Computed values

Task: estimate the optB88-vdW result for hexagonal LaPt3Ga2 [No. 191].
Answer: average DOS within approximately ±0.4 eV of the Fermi level 0.437 states/eV per atom

Q: What does DFT (PBEsol) give for rhombohedral DyLuZn17 [No. 160]?
A: The cell volume per atom is 15.1 A^3/atom.

Task: estimate the PBE+D3 result for a P-on-O substitution (P_O) (site 1 of 3) in orthorhombic SeO2 (selenium dioxide) [No. 26] (1 in 16).
Answer: net magnetic moment of the simulation cell (spin only) 1 Bohr magnetons and maximum local spin moment 0.702 Bohr magnetons

Q: What does LDA+U give for Zr2HfTiO8 [Immm] (remark: doubtful: it includes the strain energy of another functional's geometry)?
A: The energy of mixing ΔE_mix (reference states: ZrTiO4 and ZrHfO4, both in space group Cmmm) is 2.774 meV per atom.

Task: estimate the DFT (PBE) result for rhombohedral ordered Ge1.5Si1.5N4 [No. 166].
Answer: a-axis lattice constant 5.691 Å and cell parameter along the c axis 14.02 Å

Q: What does DFT-LDA give for a neutral Te vacancy (site 3 of 5) in AlSb2BiTe5 [P3m1] (36-atom cell, from the pure elements) (remark: doubtful: it includes the strain energy of another functional's geometry)?
A: The formation energy is 1.78 eV.

Q: What does DFT (PBEsol) give for rhombohedral ordered Sn0.5Si0.5C(11-20) surface [No. 160] (8.3 Å film)?
A: The valence band maximum below the vacuum level is 4.84 eV.

Q: What does DFT (PBEsol) give for TaTiRu2 [P4/mmm]?
A: The a-axis lattice constant is 3.073 Å, the cell parameter along the c axis is 6.248 Å, the density is 12.13 g/cc, the average nearest-neighbor distance ⟨d_NN⟩ is 2.660 Å and the minimum distance between any two atoms is 2.643 Å.

Task: estimate the PET-OMat-S (machine-learned potential) result for the (1 1 0) surface plane of cubic NiH (nickel hydride) [No. 225] (3.9 Å film).
Answer: surface energy 1.61 J/m²

Task: estimate the DFT (PBEsol) result for a Ga-on-Si substitution (Ga_Si) (site 5 of 7) in rhombohedral MoSi7C8 [No. 160] (3.57% Ga) (remark: doubtful: the average over energy may be far from the value at the Fermi level itself, and can even change the other way).
Answer: average DOS within approximately ±0.4 eV of the Fermi level 0.107 states/eV per atom

Task: estimate the DFT (PBE) result for a (100)-oriented film of MgSiO3 (magnesium metasilicate) (about 12 Å thick (on the ordered crystal's own axes), with Se for the outermost O).
Answer: electron affinity χ 3.14 eV

Task: estimate the r2SCAN meta-GGA result for trigonal MgGeNP [No. 156].
Answer: ⟨ε_∞⟩ 7.121 and zero-frequency electronic refractive index (directional average) 2.668

Task: estimate the DFT (PBE) result for P substituting for O (next to 1 Zr) in Pb2ZrTiO6 [Pm] (1 in 18).
Answer: calculated maximum gap around the Fermi energy 1.133 eV and calculated energy gap between occupied and unoccupied states 0.000 eV

Q: What does DFT-LDA give for LaRhGe3 [I4mm]?
A: The calculated energy gap is 0.00 eV.
In experiments on it, the band gap is 0 eV (a metal, no gap).

Q: What does DFT (PBEsol) give for CuAlTe2 [P3m1]?
A: The a-axis lattice constant is 4.236 Å and the cell parameter along the c axis is 6.963 Å.

Task: estimate the SCAN result for a N-on-O substitution (N_O) (next to 2 Mg) in monoclinic Mg2CdZnS2O2 [No. 6] (25% N).
Answer: net magnetic moment of the simulation cell (spin only) 1 Bohr magnetons and maximum local spin moment 0.543 Bohr magnetons

Q: What does DFT (PBE) give for tetragonal MnCuZn2(1 1 0) surface [No. 123] (5.8 Å film)?
A: The average nearest-neighbor distance ⟨d_NN⟩ is 2.582 Å, the extent of the slab's atomic coordinates along the surface normal is 3.902 Å and the minimum distance between any two atoms is 2.543 Å.

Q: What does HSE06@PBE give for the (11-20) surface plane of trigonal Cs2SnF6 (cesium hexafluorostannate) [No. 164] (9.4 Å film)?
A: The valence band maximum below the vacuum level is 9.90 eV.

Task: estimate the PET-OMAD-S (machine-learned potential) result for orthorhombic ordered TiGa0.5Al0.5 [No. 47] (remark: without LO-TO splitting).
Answer: ω_max(Γ) 317 cm-1

Q: What does DFT (PBE) give for an Ag-on-Sn substitution (Ag_Sn) in monoclinic SnZnTe2 [No. 6] (25% Ag)?
A: The a-axis lattice constant is 4.431 Å, the unit-cell edge length b is 4.321 Å, the cell parameter along the c axis is 6.725 Å, the ⟨d⟩ from the doped site to its 8 NNs is 3.355 Å and the volume change per atom is -5.494 %.

Task: estimate the SevenNet-0 (machine-learned potential) result for monoclinic ordered Nb0.25Ta0.75O2 [No. 10].
Answer: cell volume per atom 12.1 A^3/atom

Task: estimate the DFT (PBE) result for tetragonal Ag2AlGaTe4 [No. 82].
Answer: bulk modulus B_0 42 GPa

Q: What does SevenNet-0 (machine-learned potential) give for a neutral K antisite on the Mg site (K_Mg) in tetragonal RbKMg2F6 [No. 123] (30-atom cell, from the pure elements)?
A: The formation energy is 6.32 eV.

Q: What does DFT (PBEsol) give for a neutral Pt vacancy in La3Pt3Bi4 [I-43d] (40-atom cell)?
A: The average DOS within approximately ±0.4 eV of the Fermi level is 0.773 states/eV per atom.